calcium gallate (CaGa2O4) (P2_1/m, No. 11)
functional: r²SCAN
formation energy: -2.43 eV per atom

Mg5RhPd5Bi (Pmma, No. 51)
functional: r²SCAN
density: 8.14 g/cm³
cohesive energy: 3.64 eV/atom
states at Fermi level: 0.332 per eV per atom

zircon-type ZrSiO4
functional: r²SCAN
hole self-trapping energy: 0.32 eV
depth of the self-trapped hole's level: 1.26 eV

(10-14)-oriented YBiSc2(BO3)4 surface (R-3, No. 148)
functional: r²SCAN
surface energy: 0.88 J/m²

RaB2O4 (Pnnm)
functional: HSE
theoretical least direct gap: 6.50 eV

Zr5Ni2Sb (I4/mcm, No. 140)
functional: r²SCAN
formation energy: -0.46 eV per atom

NiZnSi (P4/nmm, No. 129)
functional: r²SCAN
density: 6.39 g/cm³
energy above competing phases: 114 meV/atom
cohesive energy: 3.83 eV/atom
states at Fermi level: 0.47 per eV per atom

TlDySe2 (R-3m, No. 166)
functional: HSE06+D3
volume: 27.4 Å³ per atom

TlCuMgCdS4 (I-4, No. 82)
functional: r2SCAN+rVV10
formation energy: -0.74 eV per atom

(21-31)-oriented TaNi4Be surface (R3m, No. 160), no spin
functional: r²SCAN
surface energy: 2.79 J/m²

NbVAl2Si2 (C2, No. 5)
functional: r²SCAN
density: 4.79 g/cm³
energy above competing phases: 140 meV/atom
cohesive energy: 4.97 eV/atom
states at Fermi level: 0.29 per eV per atom

(0001)-oriented Ni3InGeS2 surface (R-3m, No. 166), sites: 2
functional: RPA, on RPBE's structures
adsorption energy of CO in the RPA: -0.17 eV

Lu3Sc2Ga3O12 (Ia-3d, No. 230)
functional: r²SCAN
electronic permittivity: 3.95
lowest optical vibration at Γ: 75 cm⁻¹
highest vibration at Γ, with the longitudinal shift: 749 cm⁻¹

CoSbSe (Pbca, No. 61)
functional: r2SCAN+rVV10
volume: 18.1 Å³ per atom

(221)-oriented Pd4Sb surface (C2/m, No. 12)
functional: r²SCAN
surface energy: 1.14 J/m²

TlPb2Cl5 (P21/c)
functional: r2SCAN+rVV10
magnetic moment: 0.00 μB per atom

TaO(AsO4) (Cmc2_1, No. 36)
functional: r²SCAN
density: 5.11 g/cm³
cohesive energy: 5.80 eV/atom

(0001)-oriented Ti4Au8N3 surface (P-3m1, No. 164)
functional: r²SCAN
surface energy: 0.90 J/m²

Ti7In2SnB6N2 (P3m1)
functional: r²SCAN
theoretical band gap: 0.00 eV

Ga24NbB7N32 (P1, No. 1)
functional: HSE
remark: the magnetic order is undecided
largest atomic moment: 0.80 μB
magnetisation: 0.03 T

TaBN (P-3m1)
functional: r2SCAN+D4
theoretical band gap: 0.00 eV

NaSrZnSiC6 (P3m1, No. 156)
functional: r²SCAN
bulk modulus: 91 GPa

Ni6Zn2Ga3Al (P3m1, No. 156)
functional: r²SCAN
magnetic moment: 0.00 μB per atom

(100)-oriented ThPtSn surface (F-43m, No. 216), slab: large
functional: the study of adsorption in HSE06 (starting from r2SCAN's structures)
adsorption energy of CO by HSE06: -1.12 eV

(021)-oriented CsRbPdGe2 surface (C2, No. 5)
functional: r2SCAN+rVV10
surface energy: 0.39 J/m²

(201)-oriented CdZn2BeTe4 surface (P-42m, No. 111)
functional: r2SCAN+rVV10
surface energy: 0.52 J/m²

CdZnSe2 (P-4m2)
functional: HSE
theoretical least direct gap: 1.84 eV
experiment: CdZnSe2 (alloy, F-43m): band gap = 2.1 eV (experimental value quoted from Adachi's 2009 compilation)

Tl3YF6 (P2_1/c, No. 14)
functional: r²SCAN
density: 6.64 g/cm³
cohesive energy: 4.45 eV/atom

Mg11Zn4TiS16 (Fmm2)
functional: r²SCAN
formation energy: -1.39 eV per atom

Hf2Te (C2/m, No. 12)
functional: r²SCAN
volume: 26.7 Å³ per atom

Sr6CdZr(BO3)6 (R-3)
functional: r²SCAN
volume: 12.6 Å³ per atom

Ba3Cr4P4 (I4/mmm, No. 139)
functional: r2SCAN+rVV10
magnetic moment: 0.00 μB per atom